DFT results

- Ba3Mg6Pt3Ag2Au (space group Fmm2), +1.5% biaxial strain in the (010) plane: PET-OMAD-S (machine-learned potential) volume 24 Å³ per atom
- orthorhombic N (space group C222_1), at a pressure of 1 GPa: M06-SX calculated smallest direct gap 10.29 eV, median energy of the optical transitions 14.70 eV; vs expt.: N2 (Pa-3): optical gap = 8.5 eV (film, 6 K, VUV absorption)
- monoclinic VPt4Ni3Si4 (space group Pm): r2SCAN mean distance from the V site to its 5 nearest neighbours 2.559 Å
- monoclinic CsRbAgAs (space group P2_1/m), in the CsRbAgSb lattice: HSE06 (remark: doubtful) hole mass (harmonic mean over directions) 2.225 m_e
- triclinic Sn4SbAs2 (space group P1): PET-OMat-S (machine-learned potential) (remark: doubtful: it relaxed to a cell whose proportions differ from the given one's by over 8%) transverse speed of sound in a polycrystal 1.364 km/s, elastic Debye temperature 144.3 K
- ZrPt6Ag (space group P4/mmm), -2.4% biaxial strain in the (001) plane: r2SCAN density of states within about 0.2 eV of the Fermi level 0.768 states/eV per atom, energy relative to the unstrained cell 16.66 meV/atom, mean in-plane stress, positive in tension -7.566 GPa
- orthorhombic V5Ir (space group Cmmm): r2SCAN longest distance from Ir to its first shell of neighbours 2.610 Å
- hexagonal TiCuSi (space group P6_3/mmc): HSE06 calculated band gap 0.0 eV
- orthorhombic Ag2SnSSe2 (space group Cmc2_1), +3.38% shear deformation between [010] and [100]: r2SCAN energy relative to the unstrained cell 1.048 meV/atom, shear stress 0.372 GPa
- rhombohedral Sb2SSe2 (space group R3m): r2SCAN-L calculated band gap 0.5 eV; vs expt.: Sb2SSe2 (alloy, Pnma): band gap = 1.25 eV (nanostructure, optical absorption)
- trigonal BaNiO2 (space group P3_121), in the BaZnO2 lattice: r2SCAN magnetic moment 0.5 μB per atom
- monoclinic Pd5Ni (space group C2/m): PBEsol (remark: without LO-TO splitting) highest zone-center phonon 245 cm⁻¹